Simulation summary

SevenNet-0 (machine-learned potential) gives Tl₂Al₂SO₃ (R3̄m) (remark: without LO-TO splitting) a highest phonon wavenumber at q = 0 (without LO–TO splitting) of 984 cm⁻¹.
optB88-vdW gives 1T-TiSe2 (P-3m1) (remark: without LO-TO splitting) a highest phonon wavenumber at q = 0 (without LO–TO splitting) of 284 cm⁻¹.
r²SCAN gives In₂GaSb₃ (indium gallium antimonide) (Imm2) (remark: without LO-TO splitting) a highest phonon wavenumber at q = 0 (without LO–TO splitting) of 208 cm⁻¹.
GGA-PBEsol predicts that NiSi (Pmmn) (remark: without LO-TO splitting) has a highest phonon wavenumber at q = 0 (without LO–TO splitting) of 413 cm⁻¹. In experiments on NiSi (Pnma), the highest zone-centre phonon is 398 cm⁻¹ (film, Raman scattering at room temperature).
GGA-PBEsol gives ZrSiC₂ (R3m) (+1.6% uniaxial strain along [0001], other dimensions held) (remark: without LO-TO splitting) a highest phonon wavenumber at q = 0 (without LO–TO splitting) of 737 cm⁻¹.
MACE-MPA-0 (machine-learned potential) gives IrNi₃Si₄ (iridium nickel silicide) (R3) (remark: without LO-TO splitting) a highest phonon wavenumber at q = 0 (without LO–TO splitting) of 347 cm⁻¹.
GGA-PBE gives double perovskite Cs₂CuInBr₆ (remark: without LO-TO splitting) a highest phonon wavenumber at q = 0 (without LO–TO splitting) of 144 cm⁻¹.
GGA-PBEsol gives TiHfCO (R3m) (remark: without LO-TO splitting) a highest phonon wavenumber at q = 0 (without LO–TO splitting) of 676 cm⁻¹.
LDA gives zinc-blende AlP (F-43m) (-4.5% uniaxial strain along [110], other dimensions held) (remark: without LO-TO splitting) a highest phonon wavenumber at q = 0 (without LO–TO splitting) of 472 cm⁻¹. In the lab, unstrained AlP (zincblende, F-43m) shows a zone-centre TO phonon of 54.5 meV.
GGA-PBE predicts that MgZn3S2Se2 (P3m1) (-2.25% uniaxial strain along [0001]) (remark: without LO-TO splitting) has a highest phonon wavenumber at q = 0 (without LO–TO splitting) of 373 cm⁻¹.
r2SCAN+D3(BJ) gives 2H-WSSe (+2% biaxial strain in the (0001) plane, other dimensions held) (remark: without LO-TO splitting) a highest phonon wavenumber at q = 0 (without LO–TO splitting) of 414 cm⁻¹. In the lab, WSSe (Janus 2H-type monolayer, P3m1) shows a highest zone-centre phonon of 420 cm⁻¹ (monolayer, 298 K, Raman).
GGA-PBE predicts that cubic TiS2 (Fd-3m) (+1.5% biaxial strain in the (001) plane) (remark: without LO-TO splitting) has a highest phonon wavenumber at q = 0 (without LO–TO splitting) of 363 cm⁻¹.
GGA-PBE gives rock-salt NaBr (Fm3̄m) (remark: doubtful; without LO-TO splitting) a highest phonon wavenumber at q = 0 (without LO–TO splitting) of 134 cm⁻¹. When NaBr (Fm-3m) is measured, the highest zone-centre phonon is 135 cm⁻¹ (film, far-infrared transmission).
PBE+D3(BJ) gives InAlS₃ (indium aluminum sulfide) (Cm) (remark: without LO-TO splitting) a highest phonon wavenumber at q = 0 (without LO–TO splitting) of 426 cm⁻¹.
PET-OMAD-S+D3(BJ) (machine-learned potential) predicts that monoclinic Ag₂CO₃ (+4.5% biaxial strain in the (100) plane, other dimensions held) (remark: without LO-TO splitting) has a highest phonon wavenumber at q = 0 (without LO–TO splitting) of 1449 cm⁻¹.
PET-MAD-S 1.6 (machine-learned potential) predicts that InGaPSb (P3m1) (-2% biaxial strain in the (0001) plane) (remark: without LO-TO splitting) has a highest phonon wavenumber at q = 0 (without LO–TO splitting) of 309 cm⁻¹.
PET-OMat-S (machine-learned potential) predicts that TaNb₃P₄ (tantalum niobium phosphide) (C2/m) (remark: without LO-TO splitting) has a highest phonon wavenumber at q = 0 (without LO–TO splitting) of 408 cm⁻¹.
SevenNet-l3i5 (machine-learned potential) predicts that cubic perovskite KMgH₃ (+1.5% biaxial strain in the (001) plane, other dimensions held) (remark: without LO-TO splitting) has a highest phonon wavenumber at q = 0 (without LO–TO splitting) of 896 cm⁻¹.
MACE-MPA-0 (machine-learned potential) predicts that a freestanding sheet of SnSSe (+1.2% biaxial strain in its plane) (remark: without LO-TO splitting) has a highest phonon wavenumber at q = 0 (without LO–TO splitting) of 286 cm⁻¹.
GGA-PBE predicts that a freestanding sheet of MoReS₄ (molybdenum rhenium sulfide) (+0.8% biaxial strain in its plane) (remark: without LO-TO splitting) has a highest phonon wavenumber at q = 0 (without LO–TO splitting) of 409 cm⁻¹.
MACE-MPA-0+D3(BJ) (machine-learned potential) gives InGaN2 (P3m1) (remark: without LO-TO splitting) a highest phonon wavenumber at q = 0 (without LO–TO splitting) of 656 cm⁻¹.
SevenNet-l3i5 (machine-learned potential) gives Na₂Sb₂O₃S₃ (R3) (remark: without LO-TO splitting) a highest phonon wavenumber at q = 0 (without LO–TO splitting) of 636 cm⁻¹.
PET-OMat-S (machine-learned potential) predicts that Cd₄SSeTe₂ (Pm) (+1.5% biaxial strain in the (001) plane) (remark: without LO-TO splitting) has a highest phonon wavenumber at q = 0 (without LO–TO splitting) of 234 cm⁻¹.
PW91 gives LiInTe₂ (lithium indium telluride) (P3m1) (+2.25% biaxial strain in the (0001) plane) (remark: without LO-TO splitting) a highest phonon wavenumber at q = 0 (without LO–TO splitting) of 308 cm⁻¹.
GGA-PBEsol gives CsSbF₆ (R3̄) (remark: without LO-TO splitting) a highest phonon wavenumber at q = 0 (without LO–TO splitting) of 631 cm⁻¹.
PET-OMAD-S (machine-learned potential) gives antifluorite Mg₂Si (remark: without LO-TO splitting) a highest phonon wavenumber at q = 0 (without LO–TO splitting) of 279 cm⁻¹. In experiments on it, the highest zone-centre phonon is 267 cm⁻¹ (at 300 K).
GGA-PBEsol predicts that Mg₃SeTe₂ (Imm2) (+1.5% biaxial strain in the (010) plane) (remark: without LO-TO splitting) has a highest phonon wavenumber at q = 0 (without LO–TO splitting) of 276 cm⁻¹.
PBE+D3(BJ) predicts that GeSiC₂ (P6̄m2) (+1% uniaxial strain along [0001], other dimensions held) (remark: without LO-TO splitting) has a highest phonon wavenumber at q = 0 (without LO–TO splitting) of 920 cm⁻¹.
GGA-PBE predicts that BaTiO3 (Amm2) (+3% uniaxial strain along [010], other dimensions held) (remark: without LO-TO splitting) has a highest phonon wavenumber at q = 0 (without LO–TO splitting) of 560 cm⁻¹. When unstrained BaTiO3 (Amm2) is measured, the highest zone-centre phonon is 532 cm⁻¹ (Raman scattering).
PET-OMat-S (machine-learned potential) gives NiAg₃In₈ intermetallic (C2) (remark: without LO-TO splitting) a highest phonon wavenumber at q = 0 (without LO–TO splitting) of 159 cm⁻¹.
GGA-PBEsol gives α-quartz SiO2 (P3221) (+1% biaxial strain in the (0001) plane) (remark: without LO-TO splitting) a highest phonon wavenumber at q = 0 (without LO–TO splitting) of 1143 cm⁻¹. In experiments on unstrained SiO2 (P3221), the highest zone-centre phonon is 1157 cm⁻¹ (1.5 K, infrared reflectivity fit).
GGA-PBE predicts that rutile-type CaCl₂ (remark: without LO-TO splitting) has a highest phonon wavenumber at q = 0 (without LO–TO splitting) of 240 cm⁻¹.